Simulation summary

When monoclinic C6FI2N3O6 in #5 is calculated with rVV10, the K_0 is 15 GPa. We ran DFT-PBEsol on orthorhombic SmAuGe in #36 and found that its longest Au bond length in the first coordination shell is 2.583 Å. When monoclinic arsenic monoselenide (AsSe) in #15 (pressure: 4.5 GPa) is calculated with rev-vdW-DF2, the enthalpy relative to the Cmc21 phase is -84.25 meV per atom. We ran DFT-PBEsol on tetragonal Ag2FeCuP2O8 in #81 (same cell size and shape as Ag2FeCuAs2O8) and found that its c44 is 26.04 GPa, its largest on-site spin moment is 3.564 Bohr magnetons, its Poisson's ratio from the Hill-averaged bulk and shear moduli is 0.284, its polycrystalline P-wave velocity is 4.140 km s⁻¹, its transverse wave speed c_T in a polycrystalline solid is 2.274 km s⁻¹ and its elastic Debye temperature θ_D is 315.2 K. We ran DFT (LDA) on tetragonal Fe2NiPd in #129 and found that its mean density of states in a window of roughly ±0.2 eV centred on E_F is 0.774 states/eV per atom, its spin polarization P close to the Fermi level is -40.26 %, its largest on-site spin moment is 2.690 Bohr magnetons, its magnetocrystalline anisotropy energy (MAE, easy axis positive) is 0.049 meV per atom, its MCA energy density (+ easy axis, − easy plane) is 0.672 MJ/m³ and its orbital moment of the most magnetic element is 0.069 Bohr magnetons. We ran RPA@r2SCAN on orthorhombic Sc5Ga3N8 in #35 and found that its formation energy is -1.3 eV/atom. We ran DFT-PBEsol on tetragonal CuTa2Sb3 in #115 and found that its lowest Γ-point phonon frequency excluding acoustic modes (imaginary reported as negative) is 85.12 1/cm. We ran DFT-r2SCAN on orthorhombic Y4IrTe3 in #65 and found that its a is 8.847 Å, its lattice parameter b is 12.31 Å, its unit cell dimension c is 4.217 Å, its theoretical density is 6.731 g/cm^3 and its mean nearest-neighbor separation is 2.930 Å. We ran GW (G₀W₀@PBEsol) on rhombohedral ZrNb3O6 in #148 and found that its computed bandgap is 1.8 eV. When trigonal SiGeC2 in #156 (pressure: 4 GPa) is calculated with DFT-PBEsol, the electron band mass is 0.39 m₀. We ran DFT-HSE06 on monoclinic BaSiP2O8 in #12 (-1.6% (001) biaxial strain) and found that its longest Ba bond length in the first coordination shell is 2.940 Å and its perpendicular strain ε_⊥ along the (001) normal is 0.783 %. We ran DFT-HSE06 on tetragonal EuCuSCl in #129 and found that its net spin moment is 1.8 μ_B/atom. When tetragonal Hf8CoPd3 in #123 is calculated with v2-sregTM, the mean density of states in a window of roughly ±0.4 eV centred on E_F is 0.708 states/eV per atom, the spin polarization P close to the Fermi level is -0.22 % and the largest on-site spin moment is 1.061 Bohr magnetons. We ran DFT-PBEsol on tetragonal neptunium tetrafluoride (NpF4) in #141 and found that its formation energy is -3.3 eV/atom. We ran DFT-PBEsol on Cu5In2Sn in I4/mmm and found that its computed bandgap is 0.0 eV. We ran DD-r2SCANH on rhombohedral RhBO3 in #167 and found that its computed bandgap is 2.8 eV. When C10H12N2 in P21/c (at 1.5 GPa) is calculated with r2SCAN+D3(BJ), the electron band mass is 1.25 m₀. When monoclinic Ge6S3Se2Te in #8 (-2.4% (001) biaxial strain) is calculated with WC, the computed bandgap is 0.0 eV. We ran DFT-HSE06 on monoclinic La3Al15Zr5O37 in #9 and found that its mean atomic volume is 11 A^3/atom. When triclinic Sr2LaRuO6 in #2 is calculated with DFT-PBEsol, the formation energy is -2.5 eV/atom. When tetragonal CsO2 in I4/mmm (-1.2% biaxial strain in the (001) plane) is calculated with DFT-r2SCAN, the mean atomic volume is 23 A^3/atom. Experiment gives unstrained CsO2 (I4/mmm) a volume of 24.55 Å³/atom (diffraction). We ran DFT-r2SCAN on tetragonal MgNi2Si3 in #139 and found that its computed bandgap is 0.0 eV. We ran r2SCAN-L on tetragonal Ti6CoCu in #139 and found that its mean density of states in a window of roughly ±0.2 eV centred on E_F is 1.031 states/eV per atom. When Gd9ZnGa2 in Cmmm is calculated with DFT-PBEsol, the theoretical density is 8.384 g/cm^3, the mean nearest-neighbor separation is 3.171 Å, the a is 5.027 Å, the lattice parameter b is 15.12 Å, the unit cell dimension c is 8.441 Å and the average distance from the Gd site to its first coordination shell is 3.349 Å.